DFT results

| Compound | Symmetry | System | experimental value | Method | Remark | Result |
|---|---|---|---|---|---|---|
| fluorite-type PtSn2 | - | +1% equibiaxial strain in (111) | unstrained PtSn2 (Fm-3m): volume = 22.25 Å³/atom (diffraction) | r2SCAN+SOC | - | volume per atom 22.8 Å³ per atom |
| ordered Cd0.6Hg0.4Se | R3m | - | - | PET-OMAD-S+D3(BJ) (machine-learned potential) | - | volume per atom 27.5 Å³ per atom |
| Ba2Ir | P63mc | - | - | optB88-vdW | doubtful: it relaxed to a cell whose proportions differ from the given one's by over 8% | E_form -0.23 eV per atom |
| Zr3MnO | Pm-3m | - | - | r2SCAN | - | volume per atom 17.6 Å³ per atom |
| GaAl4N5 | I4/m | - | - | evGW0@r2SCAN | - | calculated electronic band gap 5.23 eV |
| Cu2ZnSnS4 | I-4 | +3.6% equibiaxial strain in (001) | unstrained Cu2ZnSnS4 (I-4): volume = 20.02 Å³/atom (293 K, diffraction) | PBEsol | - | volume per atom 19.9 Å³ per atom |
| ordered MgS0.5Se0.25Te0.25 | R3m | - | - | PBEsol | - | ΘD (elastic) 254.5 K |
| Ir2GeSb | Pmc21 | - | - | PET-OMAD-S (machine-learned potential) | - | VRH shear modulus G 68.47 GPa; VRH Young's modulus 180.4 GPa; Hill-averaged Poisson ratio 0.317; speed of sound (longitudinal, polycrystalline) 4.271 km/s; transverse acoustic velocity vT in polycrystalline form 2.209 km/s; ΘD (elastic) 285.6 K |